Computed values

hexagonal cadmium telluride(11-20) surface, slab thickness = 11.5 Å by PBE+D3(BJ) -> ionization energy 5.33 eV; vs experiment: CdTe (F-43m): ionisation energy = 5.9 eV (photoemission threshold)
ordered Hf0.5Zr0.5O2(010) surface [P21/m], slab thickness = 7.1 Å by r2SCAN+rVV10 -> ionization energy 6.11 eV
Sc2Te3 [R-3m], sheet, 3 layers by HSE06 -> ionization energy 5.53 eV
SnSi2(100) surface [I41/amd], H-passivated thin film, t = 6.1 Å by PBEsol -> ionization energy 4.48 eV
HfTiS4 [P2/m], sheet, 3 layers by LDA -> ionization energy 6.18 eV
ordered Mg0.5Zn0.5O(110) surface [P4/mmm], slab thickness = 8.6 Å by PBE -> ionization energy 4.60 eV
NaLiAl2S4(11-20) surface [P3m1], slab thickness = 9.6 Å by PBEsol -> ionization energy 5.79 eV
Sn2GeSe6, 2D slab by r2SCAN -> ionization energy 6.18 eV
ordered PbS0.5Se0.5(100) surface [P4/nmm], slab thickness = 8.6 Å by HSE06@PBE -> ionization energy 4.92 eV
alpha-GeSe [Pnma], sheet, 3 layers by LDA -> ionization energy 4.45 eV; vs experiment: GeSe (orthorhombic (GeS-type, Pnma)): ionisation energy = 5.47 eV (photoemission)
w-BN [P63mc], (11-20) surface, 5.1 Å film by HSE06@PBE -> ionization energy 7.47 eV
indium arsenide(110) surface, slab thickness = 10.9 Å by RPBE -> ionization energy 4.78 eV; vs experiment: ionisation energy = 5.37 eV (single crystal, (110) face, 1x1 surface)
SnCdSSe [R3m], sheet, 2 layers by LDA (remark: doubtful) -> ionization energy 5.30 eV
BeTiCTe [R3m], (11-20) surface, 6.7 Å film by PBEsol (remark: doubtful: the cells may differ in a second way, such as a distortion that only some of them made, so their differences needn't come from the stated change) -> ionization energy 4.90 eV
Na2Zn2S3(010) surface [P21/c], slab thickness = 3.5 Å by SCAN -> ionization energy 4.95 eV
HfTiO4 [C2/m], (001) surface, 19.6 Å film by PBE -> ionization energy 6.68 eV